DFT results

WC run on cubic CZr finished: volume per atom = 13 A^3/atom [measured: volume = 12.98 Å³/atom (298 K, diffraction)]
PBEsol run on BaLiSb (space group P6_3/mmc) finished: volume per atom = 31 A^3/atom [measured: volume = 31.22 Å³/atom (293 K, diffraction)]
optB88-vdW run on graphite (C) (space group P6_3/mmc), at 2 GPa finished: volume per atom = 8 A^3/atom [measured: C (P63/mmc) at ambient pressure: volume = 8.82 Å³/atom (diffraction)]
rSCAN run on GaInN3Sc (space group P3m1) finished: volume per atom = 11 A^3/atom
revTPSS run on Li2RhIn (space group F-43m) finished: volume per atom = 15 A^3/atom
PET-OMAD-S (machine-learned potential) run on rock-salt BaS (space group Fm-3m), at 3 GPa finished: volume per atom = 30 A^3/atom [measured: BaS (Fm-3m) at ambient pressure: volume = 32.58 Å³/atom (diffraction)]
PET-OMat-S+D3(BJ) (machine-learned potential) run on Al4AsP3 (space group P-43m) finished: volume per atom = 21 A^3/atom
MACE-MPA-0 (machine-learned potential) run on δ-WN (space group P-6m2) finished: volume per atom = 10 A^3/atom [measured: volume = 10.23 Å³/atom (diffraction)]